DFT results

At the r2SCAN+rVV10 level, Ti2Ta2Hg2C3 (space group P-3m1) shows a formation energy of -0.69 eV per atom. According to r2SCAN+rVV10, TiVRe2 (space group Fm-3m, #225) has a formation energy of -0.45 eV per atom. According to r2SCAN, BaSc2Ti3Ru4 (space group P4/nmm, #129) has a formation energy of -0.59 eV per atom. According to r2SCAN, NaTlHgF6 (space group I4mm) has a formation energy of -2.08 eV per atom. According to r2SCAN+rVV10, Zn3S2F2 (space group C2, #5) has a formation energy of -1.64 eV per atom. At the r2SCAN level, RbYS2 (space group R-3m) shows a formation energy of -2.16 eV per atom. According to r2SCAN, hexagonal Mg2Ni has a formation energy of -0.12 eV per atom. Experiment gives it a formation enthalpy of -36.3 kJ/mol, or -0.1254 eV/atom (calorimetry). According to r2SCAN, Li2TeO4 (lithium tellurate) (space group C2/c, #15) has a formation energy of -1.68 eV per atom. At the r2SCAN level, CaNi2B2 (space group I4/mmm) shows a formation energy of -0.29 eV per atom. According to r2SCAN, Cu5Ga3S7 (space group Cm, #8) has a formation energy of -0.58 eV per atom. At the r2SCAN level, Heusler Ni2ZrGa shows a formation energy of -0.54 eV per atom. According to r2SCAN, Ba4La2NiO8 (space group I4/mmm) has a formation energy of -2.82 eV per atom. According to r2SCAN+rVV10, CdThTeO6 (space group P312, #149) has a formation energy of -2.21 eV per atom. According to r2SCAN+rVV10, Rb2PtCl4 (space group P4/mmm) has a formation energy of -1.62 eV per atom. According to r2SCAN, BaLaAl6 (space group Pmma) has a formation energy of -0.35 eV per atom. At the r2SCAN level, La2TbAl6 (space group P6/mmm, #191) shows a formation energy of -0.53 eV per atom.